- sodium zinc phosphide NaZnP (space group #129): r²SCANh calculated band gap 1.83 eV
- wurtzite zinc(II) selenide, shear strain of +1.8% between the [112̄0] and [11̄00] directions: HSE06 calculated band gap 2.43 eV [lab value: unstrained ZnSe (P63mc): band gap = 2.87 eV (single crystal, 15 K, optical transmission)]
- Sc₆TeS₁₂ (space group #148): HSE06 calculated band gap 0.28 eV
- potassium mercury tin selenide K₂HgSnSe₄ (space group #121), at 1 GPa: LDA (VWN) (remark: doubtful: the result may owe much to the strain of another method's geometry) calculated band gap 1.39 eV [lab value: K2HgSnSe4 (tetragonal) at ambient pressure: band gap = 2.01 eV]
- CuAg₂C₃N₃S₃ (space group #8), +3.6% biaxial strain parallel to (001), zero out-of-plane strain: HSE12s calculated band gap 3.39 eV
- cesium potassium zirconium fluoride CsKZrF₆ (space group #149), -3% (101̄0) biaxial strain: LAK calculated band gap 7.24 eV
- beryllium zinc telluride BeZnTe₂ (space group #31): r²SCAN+D3(BJ)-ATM calculated band gap 2.28 eV
- Hf₂CN₄ (space group #164), uniaxial ε_[0001] = +2%, ε_⊥ = 0: DD-PBE0 calculated band gap 3.52 eV
- GePb3C3Sn (space group Cm): HSEsol calculated band gap 0.00 eV
- Zr₅MoC₂N₄ (space group #187): HSE06 calculated band gap 0.00 eV
- LaY₃TeSe₃At₄ (space group #8): HSE06+D3(BJ) calculated band gap 2.45 eV
- magnesium hafnium nitride MgHf₃N₄ (space group #221), shear strain of +1.2% between the [001] and [110] directions: HSE06 calculated band gap 0.00 eV
- barium lanthanum tantalum oxide Ba₂LaTaO₆ (space group #12), -3% (001) biaxial strain: MN12-SX calculated band gap 5.03 eV
- Ba2V2Se2OF2 (space group I4/mmm): GAM (remark: not the ground state) calculated band gap 0.00 eV
- CsIrSe2 (space group P63/mmc), on the lattice of CsIrS2: rSCAN calculated band gap 1.37 eV
- Al4P3As (space group R3m), -1.5% biaxial strain in the (0001) plane: RS-DDH calculated band gap 1.96 eV
- strontium cobalt oxide SrCo₂O₃ (space group #65): PBEsol+SOC calculated band gap 0.00 eV
- LiTaO3 (space group Cmmm): LDA calculated band gap 2.23 eV [lab value: LiTaO3 (R3c): band gap = 4.71 eV (UV absorption edge)]
- Ir-In-Cd compound Ir₂InCd (space group #123): MS-PBEl calculated band gap 0.00 eV
- ZnMn₄S₂Te₃ (space group #160), in the unit cell of ZnCd₄S₂Te₃: PBEsol+DMFT calculated band gap 1.71 eV
- Ni3N (space group P6322), -1.2% biaxial strain in the (10-10) plane: PBEsol+DMFT calculated band gap 0.00 eV
- BaSc2Te4 (space group Cccm): LDA calculated band gap 1.46 eV
- Ca-Mg-Al compound Ca₃Mg₂Al (space group #123): HSE06 calculated band gap 0.00 eV
- zirconium aluminum carbide Zr₂AlC (space group #160), in the unit cell of Ti₂AlC: r²SCAN+SOC calculated band gap 0.00 eV